Calculated properties

Within DFT (LDA), Ge₅Si₆C₅ in Cm (at 12 GPa) is found to have a density of states within about 0.4 eV of the Fermi level of 0.202 states/eV per atom.

Experimentally, unstrained ZnSnO3 (R-3) has a band gap of 3.7 eV (powder, optical absorption). the zinc tin oxide ZnSnO₃ in P2/c (-3% equibiaxial strain in (001)) was studied in HSEsol, where its calculated smallest direct gap equals 0.982 eV.

the cobalt technetium oxide Co₂Tc₂O₇ in I4₁/amd was studied in PBE+U, where its largest spin moment on one atom equals 2.720 μB.

As measured, KHgSb (P63/mmc) has a band gap of 0.2 eV (roughly, an indirect gap, at 10 K, by angle-resolved photoemission, on a single crystal). the potassium mercury antimonide KHgSb in P6₃/mmc was studied in mBJ, where its calculated band gap equals 0.00 eV.

In₄Al₂As₃Sb₃ in Cm was studied in PET-OMat-S (machine-learned potential), where its volume equals 30.7 Å³/atom.

Within DFT (r2SCAN), InAlSb2 in P-4m2 is found to have a hole mass (harmonic mean over directions) of 0.124 m_e.

Within optB88-vdW, the titanium tantalum niobium silicide Ti₂TaNbSi₈ in Cm (remark: doubtful: it includes the strain energy of another functional's geometry) is found to have an energy of formation of -0.31 eV/atom.

the lithium indium gold sulfide Li₆InAuS₄ in R-3 was studied in HSE06@PBE, where its calculated smallest direct gap equals 2.119 eV.

When GeO2 (P41212) is measured, a = 4.99, c = 7.06 Å (α-cristobalite type). When GeO2 (rutile, P42/mnm) is measured, the density is 6.28 g/cm³ (298 K). Within DFT (PBEsol), alpha-cristobalite GeO₂ is found to have a density of 3.899 g/cm³, a mean distance to the nearest neighbour of 1.753 Å, a lattice constant a of 4.981 Å, a lattice constant c of 7.185 Å and a mean distance from the Ge site to its 4 nearest neighbours of 1.754 Å.

the zirconium hafnium nitride ZrHfN₂ in P-6m2 was studied in MACE-MPA-0 (machine-learned potential), where its elastic constant C44 equals 126.8 GPa, its Poisson's ratio (Hill average) equals 0.248, its longitudinal speed of sound in a polycrystal equals 6.589 km/s, its transverse speed of sound in a polycrystal equals 3.812 km/s and its elastic Debye temperature equals 550.9 K.

Within DFT (PBE), the yttrium scandium indium nitride YScIn₂N₄ in P1 is found to have a mean electron mass of 0.12 m_e.

A sheet of Pb₂SSe was studied in LAK (remark: doubtful: the k-points may have missed a band edge, or a crossing of bands), where its ionization energy equals 4.55 eV.